Simulation summary

Within PBE+D3(BJ), AsF5 (arsenic pentafluoride) (I4/m) (under 2 GPa) is found to have a cell length a of 6.186 Å, a lattice parameter c of 3.840 Å, a crystallographic density D_x of 3.840 g/cm³, a mean nearest-neighbor separation of 1.757 Å, a minimum first-shell coordination distance d_min of F of 1.725 Å and a longest F bond length in the first coordination shell of 1.920 Å. Experimentally, AlSb (F-43m) has a volume of 28.86 Å³/atom (diffraction). wurtzite aluminum antimonide (P63mc) was studied in AM05, where its V/N equals 29.5 A^3/atom. Measurements on BaTiO3 (P4mm) find an electron mass of 6.5 m_e. rhombohedral barium titanate was studied in WC, where its average electron effective mass equals 0.97 m_e. Experimentally, unstrained Fe3PO7 (rhombohedral, R3m) has an ordered moment of 4.14 μB (for Fe, neutron powder diffraction). grattarolaite (Fe3PO7) (-0.75% (0001) biaxial strain) was studied in PBE (remark: not the ground state), where its largest local magnetic moment (spin contribution) equals 3.957 μB. Au3AgSe2 (R-3m) was studied in PET-MAD-S 1.6 (machine-learned potential), where its minimum optical phonon frequency ω_min at the Γ point (imaginary modes negative) equals 20.86 1/cm. Cd3Y (Fm-3m) was studied in r2SCAN, where its elastic modulus C44 equals 38.45 GPa, its Poisson's ratio (Voigt–Reuss–Hill average) equals 0.328, its longitudinal sound velocity v_l (polycrystalline) equals 3.557 km s⁻¹, its transverse wave speed c_T in a polycrystalline solid equals 1.799 km s⁻¹ and its Debye temperature (elastic) equals 212.2 K. Al4W9Ti3 (C2) (-0.8% (001) biaxial strain) was studied in PBE, where its calculated VBM–CBM gap equals 0.00 eV. Within r2SCAN, L12 Ni3Pt (Pm-3m) is found to have a V/N of 11.9 A^3/atom.